Computed values

KLi$_2$NbO$_4$ (P2$_1$/m, #11) by r²SCAN → average volume per atom 14.9 A^3/atom
Na3Mn2OsH9 (R32) by r2SCAN+rVV10 → average volume per atom 11.2 A^3/atom
RbAlGe3O8 (P42/m) by r2SCAN+rVV10 → average volume per atom 10.5 A^3/atom
ErMg$_2$ (I4/mmm, #139) by PBE → average volume per atom 25.6 A^3/atom; vs experiment: ErMg2 (P63/mmc): volume = 25.20 Å³/atom (diffraction)
MoSbO$_4$ (I4$_1$md, #109) by r2SCAN+U → average volume per atom 12.0 A^3/atom
Rb$_3$BiS$_3$ (P2$_1$3, #198) by HSEsol → average volume per atom 33.4 A^3/atom
TiMo$_2$N$_3$ (P6$_3$/mmc, #194) by PBE → average volume per atom 10.0 A^3/atom
Cu3Al2Te4I (I-4m2) by r2SCANh → average volume per atom 27.4 A^3/atom
SmScSi (P4/nmm) by PBE → average volume per atom 23.7 A^3/atom; vs experiment: SmScSi (I4/mmm): volume = 23.48 Å³/atom (diffraction)
MnScTiO$_4$ (Imma, #74) by r2SCAN+U → average volume per atom 12.0 A^3/atom
RbTl$_4$Br$_5$ (P4/mmm, #123) by rev-vdW-DF2 → average volume per atom 31.9 A^3/atom
TbPd3Au4 (#166) by r²SCAN → average volume per atom 17.4 A^3/atom
FePdPt (Imm2, #44) by r²SCAN → average volume per atom 14.3 A^3/atom
GdAlSi (I41md) by PBE → average volume per atom 20.8 A^3/atom
Na$_2$ZnO$_2$ (P2$_1$/c, #14) by r²SCAN → average volume per atom 12.6 A^3/atom
BaSrMn$_2$O$_6$ (P6$_3$/mmc, #194) by r2SCAN+U → average volume per atom 12.2 A^3/atom